First-principles data

wurtzite AlP in P6$_{3}$mc by PET-OMAD-S (machine-learned potential) (remark: without LO-TO splitting) → highest Γ-point phonon frequency 433 cm-1
tetragonal WTiO$_{5}$ in I4mm by MACE-MPA-0 (machine-learned potential) (remark: without LO-TO splitting) → highest Γ-point phonon frequency 919 cm-1
CuAu-I ordered Ga$_{0.5}$In$_{0.5}$As in P$\bar{4}$m2 by PET-OMat-S (machine-learned potential) (remark: without LO-TO splitting) → highest Γ-point phonon frequency 229 cm-1
orthorhombic Cd$_{2}$Pb$_{2}$SeTe$_{3}$ in Pmmm by MACE-MPA-0 (machine-learned potential) (remark: without LO-TO splitting) → highest Γ-point phonon frequency 130 cm-1
rhombohedral TiSnC$_{2}$ in R$\bar{3}$m by SevenNet-l3i5 (machine-learned potential) (remark: without LO-TO splitting) → highest Γ-point phonon frequency 646 cm-1
PbSrZr2O6 in Amm2 by MACE-MPA-0 (machine-learned potential) (remark: without LO-TO splitting) → highest Γ-point phonon frequency 731 cm-1
monoclinic Sn$_{4}$CuAgNi$_{2}$ in P2/m by SevenNet-l3i5 (machine-learned potential) (remark: without LO-TO splitting) → highest Γ-point phonon frequency 241 cm-1
tetragonal Ga$_{2}$Ca$_{3}$O$_{5}$Cl$_{2}$ in I4/mmm by SevenNet-0+D3(BJ) (machine-learned potential) (remark: without LO-TO splitting) → highest Γ-point phonon frequency 790 cm-1
monoclinic SiCO$_{4}$ in P2, ε$_{biax}$ = +1.5% in the (001) plane by GGA-PBEsol (remark: without LO-TO splitting) → highest Γ-point phonon frequency 1251 cm-1
MoSeTe, sheet by GGA-PBE (remark: without LO-TO splitting) → highest Γ-point phonon frequency 315 cm-1
CaCd2As2 in P-3m1, -0.5% biaxial strain in the (0001) plane by GGA-PBE (remark: without LO-TO splitting) → highest Γ-point phonon frequency 180 cm-1
zinc-blende BP in F$\bar{4}$3m, ε$_{biax}$ = +2.4% in the (001) plane by GGA-PBE (remark: without LO-TO splitting) → highest Γ-point phonon frequency 773 cm-1 [experiment: unstrained BP (zinc blende, F-43m): highest zone-centre phonon = 794 cm⁻¹ (300 K, Raman scattering)]
orthorhombic InCl in Cmcm by GGA-PBEsol (remark: without LO-TO splitting) → highest Γ-point phonon frequency 132 cm-1
tetragonal Ta$_{3}$GeO$_{8}$ in I$\bar{4}$2m by GGA-PBEsol (remark: without LO-TO splitting) → highest Γ-point phonon frequency 743 cm-1
Ag2GaAlO4 in P-6m2 by MACE-MPA-0 (machine-learned potential) (remark: without LO-TO splitting) → highest Γ-point phonon frequency 659 cm-1
BN in F-43m, -1% biaxial strain in the (001) plane by GGA-PBE (remark: without LO-TO splitting) → highest Γ-point phonon frequency 1049 cm-1 [experiment: unstrained BN (F-43m): highest zone-centre phonon = 1054 cm⁻¹]
cubic spinel In$_{2}$ZnO$_{4}$ by DFT-LDA (remark: without LO-TO splitting) → highest Γ-point phonon frequency 600 cm-1
tetragonal Ru$_{2}$NbTi in P4/mmm by GGA-PBEsol (remark: without LO-TO splitting) → highest Γ-point phonon frequency 298 cm-1
InGa2Al3N6 in P3m1, -2.4% biaxial strain in the (10-10) plane by GGA-PBE (remark: without LO-TO splitting) → highest Γ-point phonon frequency 831 cm-1
cubic ZrPbO$_{3}$ in Pm$\bar{3}$m, fixed PbTiO$_{3}$ cell by CHGNet 0.3.0 (machine-learned potential) (remark: without LO-TO splitting) → highest Γ-point phonon frequency 766 cm-1
rhombohedral CuAg$_{2}$Co in R3m by PET-OMat-S (machine-learned potential) (remark: without LO-TO splitting) → highest Γ-point phonon frequency 238 cm-1
orthorhombic AlGa$_{5}$P$_{6}$ in C222, (001) in-plane biaxial strain of +2.4%, no out-of-plane cell relaxation by GGA-PBEsol (remark: without LO-TO splitting) → highest Γ-point phonon frequency 416 cm-1
monoclinic VHfO$_{4}$ in Pc by SevenNet-0 (machine-learned potential) (remark: without LO-TO splitting) → highest Γ-point phonon frequency 687 cm-1
cubic TiPbO$_{3}$, Pmmm initial structure by GGA-PBEsol (remark: without LO-TO splitting) → highest Γ-point phonon frequency 487 cm-1 [experiment: TiPbO3 (tetragonal, P4mm): highest zone-centre phonon = 794 cm⁻¹ (single crystal, A1(LO3) mode, Raman)]
orthorhombic MgCaSi in Pnma, +0.8% strain applied along the [001] axis by GGA-PBE (remark: without LO-TO splitting) → highest Γ-point phonon frequency 285 cm-1
monoclinic HgPb$_{5}$STe$_{5}$ in Cm by PET-OMat-S (machine-learned potential) (remark: without LO-TO splitting) → highest Γ-point phonon frequency 192 cm-1
trigonal Ge$_{7}$C in P3m1 by GGA-PBE (remark: without LO-TO splitting) → highest Γ-point phonon frequency 593 cm-1
WSi3O8 in C2 by MACE-MPA-0 (machine-learned potential) (remark: without LO-TO splitting) → highest Γ-point phonon frequency 1114 cm-1
rhombohedral CoAl in R$\bar{3}$m by GGA-PBE (remark: without LO-TO splitting) → highest Γ-point phonon frequency 362 cm-1
tetragonal Pb$_{2}$CGe in P$\bar{4}$m2 by SevenNet-l3i5 (machine-learned potential) (remark: without LO-TO splitting) → highest Γ-point phonon frequency 430 cm-1
monoclinic Al$_{5}$BN$_{3}$P$_{3}$ in Cm by MACE-MPA-0 (machine-learned potential) (remark: without LO-TO splitting) → highest Γ-point phonon frequency 721 cm-1
orthorhombic TiSi in Cmmm, ε$_{biax}$ = +2.25% in the (001) plane by GGA-PBE (remark: without LO-TO splitting) → highest Γ-point phonon frequency 347 cm-1